Simulation summary

We ran r²SCAN on ZnCd$_{4}$Te$_{5}$ (#44) (remark: without LO-TO splitting) and found that its top zone-centre optical mode is 172 cm⁻¹. We ran r²SCAN+D3(BJ)-ATM on CuCs$_{5}$O$_{2}$Te (#123) (pressure: 1 GPa) (remark: without LO-TO splitting) and found that its top zone-centre optical mode is 632 cm⁻¹. We ran PBEsol on Ga$_{7}$P$_{4}$N$_{3}$ (#160) (remark: without LO-TO splitting) and found that its top zone-centre optical mode is 594 cm⁻¹. We ran r²SCAN on Mg2Be3S4Se (Imm2) (remark: without LO-TO splitting) and found that its top zone-centre optical mode is 598 cm⁻¹. We ran SevenNet-l3i5 (machine-learned potential) on Sn$_{3}$AuNi$_{4}$ (#123) (remark: without LO-TO splitting) and found that its top zone-centre optical mode is 159 cm⁻¹. When LuOs2Al2B (P4/mmm) is calculated with r²SCAN (remark: without LO-TO splitting), the top zone-centre optical mode is 656 cm⁻¹. When ZnRbNaS$_{2}$ (#156) is calculated with PBEsol (remark: without LO-TO splitting), the top zone-centre optical mode is 292 cm⁻¹. We ran HSE06 on Au$_{2}$SrBa$_{4}$S$_{7}$O (#8) (under biaxial strain of +1.5% in the (100) plane) (remark: without LO-TO splitting) and found that its top zone-centre optical mode is 503 cm⁻¹. We ran PBEsol on MgBa$_{2}$O$_{3}$ (#71) (remark: without LO-TO splitting) and found that its top zone-centre optical mode is 415 cm⁻¹. When MgYAuGa (F-43m) (+2% uniaxial strain along [110]) is calculated with MACE-MPA-0 (machine-learned potential) (remark: without LO-TO splitting), the top zone-centre optical mode is 194 cm⁻¹. We ran PBEsol on BeBaPH (#156) (remark: without LO-TO splitting) and found that its top zone-centre optical mode is 1482 cm⁻¹. We ran r²SCAN on Nb3Rh (Pm-3n) (+0.5% uniaxial strain along [110]) (remark: without LO-TO splitting) and found that its top zone-centre optical mode is 300 cm⁻¹. We ran PBEsol on AgVTi$_{2}$ (#131) (remark: without LO-TO splitting) and found that its top zone-centre optical mode is 335 cm⁻¹. We ran r²SCAN on cobalt monosilicide (CoSi) (#12) (remark: without LO-TO splitting) and found that its top zone-centre optical mode is 443 cm⁻¹. Measurements on CoSi (P213) find a highest zone-centre phonon of 420 cm⁻¹ (single crystal, infrared reflectivity). When triclinic In2AlGaS4 (No. 1) is calculated with PET-OMAD-S (machine-learned potential) (remark: without LO-TO splitting), the top zone-centre optical mode is 459 cm⁻¹. We ran HSE06 on chalcopyrite copper gallium ditelluride (#122) (remark: without LO-TO splitting) and found that its top zone-centre optical mode is 209 cm⁻¹.